Computed values

DFT-PBEsol run on W₃MoSi₈ (C2/m), uniaxial strain ε = -2.25% along [100] finished: volume = 13.2 Å³/atom
DFT (LDA) run on Ga₃TeSeS, 2D slab finished: calculated smallest direct gap = 1.767 eV
DFT-PBEsol run on HfTiN₂ (P4/mmm), P = 7.5 GPa finished: lattice constant a = 3.068 Å, lattice constant c = 4.330 Å, density = 10.36 g/cm³, mean distance to the nearest neighbour = 2.165 Å, shortest distance from Ti to its first shell of neighbours = 2.165 Å, longest distance from Ti to its first shell of neighbours = 2.170 Å
RPBE run on In2Sb4Te9, sheet finished: calculated smallest direct gap = 0.171 eV
DFT-PBE run on face-centered cubic ruthenium metal finished: volume = 13.8 Å³/atom; vs measured: Ru (P63/mmc): volume = 13.55 Å³/atom (diffraction)
DFT-PBE run on MgZnSi2N4 (Pc), +5.4% shear strain between [010] and [001] finished: calculated smallest direct gap = 3.758 eV
DFT-PBEsol run on zeta-Fe2N-type tungsten semicarbide, uniaxial strain ε = +0.8% along [001] finished: longest distance from W to its first shell of neighbours = 2.114 Å, mean transverse strain = -0.229 %
DFT (LDA) run on Al₂PAs (R3m) finished: hole mass (harmonic mean over directions) = 0.280 m_e, shear modulus (Hill average) = 44.08 GPa, Young's modulus (Hill average) = 112.3 GPa, elastic constant C11 = 150.2 GPa, elastic constant C12 = 53.74 GPa
DFT (LDA) run on HfTiSi₂ (Pmc2₁), biaxially strained by +4.5% in the (001) plane finished: calculated band gap = 0.00 eV
PET-OMat-S (machine-learned potential) run on IrNiSi (P6₃/mmc) finished: energy of formation = -0.45 eV/atom
DFT-PBE run on Pb₂SiN₄ (Imma) (remark: doubtful) finished: density of states within about 0.4 eV of the Fermi level = 0.100 states/eV per atom
SevenNet-l3i5 (machine-learned potential) run on TaSi₃C₂Ge₂ (Pm) (remark: without LO-TO splitting) finished: top optical phonon = 822 cm-1
DFT (LDA) run on Li₃Zn (Fm3̄m) finished: volume = 14.6 Å³/atom
DFT-PBE run on GaIn₃O₆ (Cm), biaxially strained by +0.8% in the (001) plane finished: volume = 13.4 Å³/atom
DFT (r2SCAN) run on PbH₂GeO₄ (I4̄2d), P = 6 GPa finished: lattice constant a = 7.270 Å, lattice constant c = 6.662 Å, density = 6.524 g/cm³, mean distance to the nearest neighbour = 1.435 Å
PBE+SOC run on molybdenum ditelluride (MoTe₂), 2D slab finished: electron affinity = 3.69 eV
PET-MAD-S 1.6 (machine-learned potential) run on Ga₄Sb₂AsP (P4̄2m) finished: elastic constant C44 = 46.81 GPa, Poisson's ratio (Hill average) = 0.241, Vickers hardness (empirical estimate) = 5.496 GPa, longitudinal speed of sound in a polycrystal = 4.528 km/s, transverse speed of sound in a polycrystal = 2.644 km/s, elastic Debye temperature = 298.4 K
DFT-PBE run on Sr₂TiRuO₆ (I4/m) finished: volume = 12.3 Å³/atom
DFT-PBEsol run on CsCl-type MnRh finished: bulk modulus = 207 GPa
DFT-PBEsol run on Pt3Hg3Ga2 (Pmm2) finished: energy of formation = -0.09 eV/atom
PET-OMat-S (machine-learned potential) run on Sc₃Ga₂AlN₆ (Cm) finished: volume = 12.6 Å³/atom
PET-MAD-S 1.6 (machine-learned potential) run on SnSi4C5 (I-4) (remark: without LO-TO splitting) finished: top optical phonon = 810 cm-1
SCAN run on WMoN₂ (P3m1), ordered P3m1 structure with 6% unlike-atom pairs (remark: doubtful: it includes the strain energy of another functional's geometry) finished: energy relative to the P3m1 order with 12% unlike pairs = 3.317 meV/atom
DFT (r2SCAN) run on Ga4AsSb3 (Cm), at 1.5 GPa finished: volume = 26.6 Å³/atom